formula; symmetry; case; measured; theory; remark; result
Cr2IrB2; Pnnm; -; -; DFT (PBE); -; heat of formation -0.4 eV per atom
wurtzite magnesium telluride; -; biaxially strained by -1.5% in the (0001) plane; -; DFT (PBE); -; strain along the (0001) plane normal 1.247 %
RhCo2; C2/m; under uniaxial strain of -3% in the [010] direction; -; DFT (PBEsol); -; "average DOS within approximately ±0.2 eV of the Fermi level 1.457 states/eV per atom; degree of spin polarisation around EF -19.46 %; maximum local spin moment 1.700 μB; uniaxial normal stress (compression negative) -11.10 GPa"
Au2AgIn2; P3m1; at 6 GPa; -; PBE+D3(BJ); -; calculated bandgap energy 0.0 eV
K4HF3; P4/mmm; -; -; r2SCAN meta-GGA; doubtful: it includes the strain energy of another functional's geometry; heat of formation -2.3 eV per atom
Mn2ZrTiO6; R3; -; -; PBE+U; -; conduction-band effective mass 2.62 m_e
ZrPtS2Se2; P2/m; -; -; PBE+D3(BJ); -; incompressibility 39 GPa
CoCuAl; P3m1; -; -; DFT (PBEsol); -; "vL (polycrystal) 5.745 km s⁻¹; transverse wave speed cT in a polycrystalline solid 2.940 km s⁻¹; elastic Debye temperature θD 428.7 K"
CoAs6Te2; P-62m; -; -; DFT (PBEsol); doubtful; Fermi-level density of states 0.560 states/eV per atom
Mn2RuCoGe2; P-6m2; -; -; PET-OMat-S (machine-learned potential); -; heat of formation -0.2 eV per atom
InTe; -; sheet, +1% biaxial strain in its plane; -; DFT (PBEsol); -; conduction band minimum below the vacuum level 4.0 eV
AlInGa2Zn2O8; Pm; under uniaxial strain of -1% in the [100] direction; -; PET-OMat-S (machine-learned potential); -; "strain energy 0.602 meV atom⁻¹; uniaxial normal stress (compression negative) -1.696 GPa"
NiAs-type MoN; P63/mmc; -; -; DFT (PBEsol); -; "average DOS within approximately ±0.2 eV of the Fermi level 0.455 states/eV per atom; mean Fermi speed 7.092 10⁵ m/s"
ScInBi2O6; R3; +2.25% shear, axes [0001] and [11-20]; -; r2SCAN meta-GGA; -; "mean nearest-neighbor separation 2.127 angstrom; shortest O–neighbor distance in the first coordination shell 2.063 angstrom; longest O bond length in the first coordination shell 2.583 angstrom"
Hg3Zn3STe5; P3m1; -; -; MACE-MPA-0+D3(BJ) (machine-learned potential); -; heat of formation -0.2 eV per atom
Cr7Hg4Zn2Al2; Fd-3m; -; -; DFT (PBE); -; heat of formation 0.3 eV per atom
Ge3HfO8; Immm; under uniaxial strain of -0.75% in the [010] direction; -; DFT (PBE); -; "directionally averaged hole effective mass (harmonic mean) 1.622 m_e; strain energy 0.568 meV atom⁻¹; uniaxial normal stress (compression negative) -2.287 GPa"
HfZrNb2O8; Pmm2; +1% biaxial strain in the (001) plane; -; DFT (PBE); doubtful: the average over energy may be far from the value at the Fermi level itself, and can even change the other way; average DOS within approximately ±0.4 eV of the Fermi level 0.495 states/eV per atom
Hf2Zr3S10; -; free-standing 2D crystal, under an in-plane biaxial strain of -2.4%; -; PET-MAD-S 1.6 (machine-learned potential); without LO-TO splitting; maximum zone-center phonon frequency (no LO-TO splitting) 352 cm^-1
TiTaWMo; Cmm2; biaxially strained by -0.8% in the (010) plane; -; DFT-LDA; -; V/N 16 Å³ per atom
MgZnO2; R3m; (0001) in-plane biaxial strain of +2.4%, no out-of-plane cell relaxation; -; DFT (PBEsol); -; "frequency of the lowest Γ-point optical mode (negative values denote imaginary frequencies) 125.4 cm^-1; average high-frequency dielectric constant 3.972"
SrPbHf2O6; P4/mmm; -; -; SevenNet-0+D3(BJ) (machine-learned potential); -; V/N 14 Å³ per atom
Cs2Pb2Cl3I3; P-4m2; -; -; r2SCAN+rVV10; without LO-TO splitting; maximum zone-center phonon frequency (no LO-TO splitting) 219 cm^-1
FeCr2Se4; Fd-3m; in the unit cell of FeCr2S4; unstrained FeCr2Se4 (monoclinic, C2/m): ordered moment = 3.4 μB (for Fe, neutron diffraction); HSE06 hybrid DFT; -; maximum local spin moment 3.147 μB
AlBNAs; Pmm2; at 4 GPa; -; DFT-LDA; -; calculated bandgap energy 0.0 eV
Al2SbP; R3m; Pm order with 50% unlike pairs; -; DFT (PBE); doubtful: it includes the strain energy of another functional's geometry; total-energy difference E − E(ordered R3m) -0.015 meV atom⁻¹
rock-salt KCl; Fm-3m; -; band gap = 8.5 eV (NaCl structure, approximate value); HSE06 hybrid DFT; -; calculated bandgap energy 6.7 eV
ScInAl2N4; P3m1; at p = 3 GPa; -; DFT (PBEsol); -; "frequency of the lowest Γ-point optical mode (negative values denote imaginary frequencies) 72.30 cm^-1; average high-frequency dielectric constant 5.923; long-wavelength refractive index n∞ averaged over polarisation directions 2.434"
Pb7Bi4Se13; C2/m; under uniaxial strain of -1% in the [100] direction; unstrained Pb7Bi4Se13 (C2/m): volume = 28.80 Å³/atom (300 K, diffraction); PET-OMAD-S (machine-learned potential); -; V/N 28 Å³ per atom
Ga2TeSe; -; free-standing 2D crystal; -; DFT-LDA; -; frequency of the lowest Γ-point optical mode (negative values denote imaginary frequencies) 47.75 cm^-1
W3MoS8; P-6m2; (0001) in-plane biaxial strain of -4.5%, no out-of-plane cell relaxation; -; PBE+D3(BJ); -; "strain energy 74.12 meV atom⁻¹; average in-plane stress (σxx + σyy)/2 (tensile > 0) -16.49 GPa"
CuAu-ordered GaAlN2; -; under uniaxial strain of -3% in the [001] direction; -; HSE06@PBE; -; calculated Eg (direct) 4.065 eV